First-principles data

DFT-HSE06 predicts that Bi1 Cd1 P1 Sr2 [P4/mmm] has a density of states within about 0.2 eV of the Fermi level of 0.135 states/eV per atom. MACE-MPA-0 (machine-learned potential) predicts that Ge1 S1 U1 [I4/mmm] has a volume of 19.8 Å³/atom. Experimentally, Ge1 S1 U1 (P4/nmm) has a volume of 20.11 Å³/atom (diffraction). optB86b-vdW gives Cs2 I5 Sc1 [P4/mmm] (+1.5% uniaxial strain along [001]) (remark: doubtful) an electron effective mass of 3.15 m_e. DFT-r2SCAN predicts that B1 In3 N2 P2 [P3m1] (at 6 GPa) has a volume of 16.2 Å³/atom. rSCAN predicts that C4 O1 Zr8 [P-4m2] (+1.5% biaxial strain in the (001) plane) has a theoretical band gap of 0.00 eV. DFT-HSE06 gives Ta2Pd [I4/mcm] a theoretical band gap of 0.00 eV. BLYP predicts that InScAl2N4 [I-4m2] (remark: doubtful: it includes the strain energy of another functional's geometry) has a formation energy of -1.01 eV/atom. BEEF-vdW gives Cu3 O4 Sr1 [Pm-3n] a reflectance at 589 nm of 24.39 %, a refractive index at 589 nm of 1.918, an extinction coefficient at 589 nm of 1.277, a refractive index at 193 nm of 1.387 and an extinction coefficient at 193 nm of 0.994. DFT-PBEsol predicts that Ag1 Ga1 Ni1 Sc1 [P6$_3$mc] has a formation energy of -0.44 eV/atom. DFT-PBEsol gives B2 NiAl [Pm-3m] a volume of 11.8 Å³/atom. As measured, it has a volume of 11.96 Å³/atom (diffraction). DFT-HSE06 predicts that Cr1 Na1 O2 [C2/m] has a magnetic moment of 0.00 μB/atom. TM gives N1 Pb1 Sc1 Ti1 [P-6m2] (remark: doubtful: it includes the strain energy of another functional's geometry) a formation energy of -1.11 eV/atom. DFT-r2SCAN predicts that Al1 Li1 O6 Pb2 [R3] has a density of 7.890 g/cm³, a mean distance to the nearest neighbour of 1.971 Å, a lattice constant a of 5.293 Å, a lattice constant c of 14.16 Å and a mean distance from the Al site to its 6 nearest neighbours of 1.925 Å. DFT-PBEsol predicts that Ag9 Al5 In1 [R3] (remark: doubtful) has a density of states within about 0.4 eV of the Fermi level of 0.268 states/eV per atom. DFT-r2SCAN gives Fe1 Nb6 Sn2 [P-62m] a volume of 18.2 Å³/atom. DFT-r2SCAN gives Al1 Ga1 K4 Li2 P4 [I222] an electron effective mass of 0.68 m_e. DFT-r2SCAN gives Pd5 Sr1 [F-43m] a formation energy of -0.29 eV/atom. r2SCAN+rVV10 gives Ni4 Re1 Y1 [F-43m] (remark: doubtful: it includes the strain energy of another functional's geometry) a formation energy of 0.00 eV/atom. DFT-HSE06 gives Ag1 Cu2 Sn4 [C2/m] (remark: without LO-TO splitting) a highest zone-center phonon of 162 cm-1. DFT-r2SCAN predicts that B2 Ge1 Mg1 O6 [R-3] (+3% shear strain between [1-100] and [0001]) has a hole mass (harmonic mean over directions) of 1.513 m_e, an energy relative to the unstrained cell of 1.888 meV/atom and a shear stress of 2.332 GPa. DFT-r2SCAN gives CsMg2I5 [C2] (remark: doubtful) a hole mass (harmonic mean over directions) of 2.676 m_e. DFT-r2SCAN predicts that Mg5Zn [Amm2] (+2% biaxial strain in the (100) plane) has a longest distance from Mg to its first shell of neighbours of 3.350 Å and a strain normal to the (100) plane of -0.869 %. mBJ predicts that SrBiO3 [P21/c] (+3% biaxial strain in the (010) plane) has an onset of strong absorption (10 per μm) of 1.518 eV, a reflectance at 589 nm of 13.22 %, a refractive index at 589 nm of 1.381, an extinction coefficient at 589 nm of 0.835, a refractive index at 193 nm of 2.131 and an extinction coefficient at 193 nm of 1.076. PET-OMat-S (machine-learned potential) gives Ba4Ni [Fdd2] a formation energy of 0.01 eV/atom. GAM predicts that In7GaSb5As3 [P3m1] has a volume of 35.0 Å³/atom. GFN1-xTB (tight binding) predicts that wurtzite InAs (+3% uniaxial strain along [0001]) has a volume of 28.4 Å³/atom. Experiment gives unstrained InAs (F-43m) a volume of 27.79 Å³/atom (diffraction). DFT-PBEsol gives Ga4 Se8 Sn1 [R3m] a volume of 23.3 Å³/atom. DFT-r2SCAN gives BaCaCu8P4 [C2/m] (-0.75% biaxial strain in the (100) plane) a density of states within about 0.4 eV of the Fermi level of 0.344 states/eV per atom, an energy relative to the unstrained cell of 1.043 meV/atom and a mean in-plane stress, positive in tension of -1.256 GPa. DFT-HSE06 predicts that Cr10 W1 [C2/m] has a volume of 11.6 Å³/atom. DFT (LDA) gives CaAu3Ni2 [P6/mmm] a density of states within about 0.2 eV of the Fermi level of 0.636 states/eV per atom and a largest spin moment on one atom of 0.000 μB. rev-vdW-DF2 gives Bi3 Se4 [R-3m] (at 1 GPa) a density of states within about 0.2 eV of the Fermi level of 0.421 states/eV per atom. MACE-MPA-0 (machine-learned potential) predicts that MgNi4Ga3 [R-3m] has a lowest optical phonon at the zone centre (negative if imaginary) of 78.95 cm⁻¹.